DFT results

[PBEsol] Hf1 O8 Ti3 (Cm): theoretical lowest direct band-gap energy E_dir = 2.997 eV
[mBJ] Zn3SSeTe (P3m1): hole eff. mass (directional harmonic avg.) = 0.369 mₑ
[PBE] CuSnO2 (P4mm): mean density of states in a window of roughly ±0.2 eV centred on E_F = 0.421 states/eV per atom, Fermi velocity averaged over the Fermi surface = 3.472 10⁵ m/s
[HSE06@PBE] Li2TaNbO6 (R-3), -0.8% biaxial strain in the (0001) plane: theoretical lowest direct band-gap energy E_dir = 4.974 eV
[LDA] yttrium tritelluride (YTe3), isolated sheet: mean density of states in a window of roughly ±0.2 eV centred on E_F = 0.247 states/eV per atom
[rSCAN] Ge2 Si1 Sn1 (P-4m2), -1% uniaxial strain along [100]: volume = 24.7 Å3/atom
[r2SCAN+D3(BJ)] Ga2 N1 P1 (P3m1): volume = 14.8 Å3/atom
[SevenNet-0 (machine-learned potential)] Co1 Fe1 Ni2 (Pmm2): G_VRH = 47.86 GPa, polycrystalline Young's modulus (Hill) = 129.6 GPa, ν_H = 0.354, longitudinal sound speed in the polycrystalline material = 4.931 km s⁻¹, polycrystalline transverse sound velocity = 2.341 km s⁻¹, Θ_D (elastic) = 352.2 K
[PET-OMAD-S (machine-learned potential)] beryllium (Be) (P6_3/mmc), at 16 GPa: lowest Γ-point phonon frequency excluding acoustic modes (imaginary reported as negative) = 511.5 1/cm
[PBEsol+D3(BJ)] 3C-silicon carbide (F-43m), at 2 GPa (remark: without LO-TO splitting): highest optical phonon frequency at Γ = 812 1/cm [lab value: SiC (3C (zinc blende), F-43m) at ambient pressure: highest zone-centre phonon = 797.5 cm⁻¹ (292 K, FTIR reflectance)]
[B3LYP] zinc-blende SiGe: theoretical lowest direct band-gap energy E_dir = 2.384 eV
[LDA (VWN)] Pt1 Se4 Zr1 (P-3m1), +1.6% biaxial strain in the (0001) plane: mean density of states in a window of roughly ±0.2 eV centred on E_F = 0.183 states/eV per atom
[PBEsol] Co1 Ni4 Si10 (Immm), -3% biaxial strain in the (100) plane: mean density of states in a window of roughly ±0.4 eV centred on E_F = 0.207 states/eV per atom, ΔE vs. the undeformed cell = 21.27 meV per atom, direction-averaged in-plane stress σ_ip (positive for tension) = -9.582 GPa
[PET-OMat-S (machine-learned potential)] Ge7 Si3 (R3m), +1.6% biaxial strain in the (10-10) plane: volume = 23.3 Å3/atom
[TASK] Al1 Ga1 P2 (P-4m2), +1% biaxial strain in the (001) plane, other dimensions held: hole eff. mass (directional harmonic avg.) = 0.310 mₑ
[PBE] ThCr2Si2-type LaPd2As2, +2% biaxial strain in the (001) plane, other dimensions held: mean density of states in a window of roughly ±0.2 eV centred on E_F = 0.323 states/eV per atom, ΔE vs. the undeformed cell = 10.40 meV per atom, direction-averaged in-plane stress σ_ip (positive for tension) = 3.845 GPa
[PBEsol] MgCoO3 (Pm-3m) (remark: doubtful): magnetization M = 0.48 Bohr magnetons per atom
[optB88-vdW] HfSnSe4 (P-3m1), +1.6% biaxial strain in the (0001) plane, other dimensions held: conduction-band effective mass = 0.40 mₑ
[PBEsol] Ge1 Ti1 (Fm-3m): second-order elastic constant C44 = 5.40 GPa, ν_H = 0.387
[SevenNet-l3i5 (machine-learned potential)] lanthanum gallate (LaGaO3) (Imma): energy relative to the Pm-3m phase = -55.73 meV per atom
[vdW-DF-cx] Ge1 Si3 Ta1 Zr3 (Pm) (remark: doubtful: the cells may differ in a second way, such as a distortion that only some of them made, so their differences needn't come from the stated change): mean density of states in a window of roughly ±0.2 eV centred on E_F = 0.400 states/eV per atom
[MACE-MPA-0 (machine-learned potential)] CoAu2CdZn4 (R-3m) (remark: without LO-TO splitting): highest optical phonon frequency at Γ = 179 1/cm
[rigid-ion Morse (force field)] Ba3 O9 Sn1 Ti2 (P4/mmm), +0.8% uniaxial strain along [001]: volume = 13.3 Å3/atom
[SCAN] Mg4 S1 Se1 Te2 (P-42m), +0.5% biaxial strain in the (001) plane: ΔE vs. the undeformed cell = 0.126 meV per atom, direction-averaged in-plane stress σ_ip (positive for tension) = 0.232 GPa
[rev-vdW-DF2] BAs (P63/mmc), -3% biaxial strain in the (0001) plane: strain perpendicular to the (0001) plane = -0.086 %
[PBE] Cu1 Na2 Nb1 O4 (P-6m2), at 6 GPa: ΔV/V_0 = -8.851 %
[PBE+D3(BJ)] Al1 In1 O3 (R-3c): hole eff. mass (directional harmonic avg.) = 1.760 mₑ
[PET-MAD-S 1.6 (machine-learned potential)] Al1 Ga3 O6 (Cm), +3% biaxial strain in the (001) plane, other dimensions held: ΔE vs. the undeformed cell = 23.57 meV per atom, direction-averaged in-plane stress σ_ip (positive for tension) = 11.62 GPa
[vdW-DF-cx] Bi1 Pd2 Sn1 (P-6m2): volume = 21.0 Å3/atom
[PW91] Nb1 Ru6 Ta1 (P4/mmm), +1.5% uniaxial strain along [100], other dimensions held: mean density of states in a window of roughly ±0.2 eV centred on E_F = 1.191 states/eV per atom
[PBE] C2 Si1 Ti1 (P-4m2): Θ_D (elastic) = 616.1 K
[r²SCAN] S2 Se2 Si1 Sn1, isolated sheet (remark: doubtful): electron affinity (EA) = 5.74 eV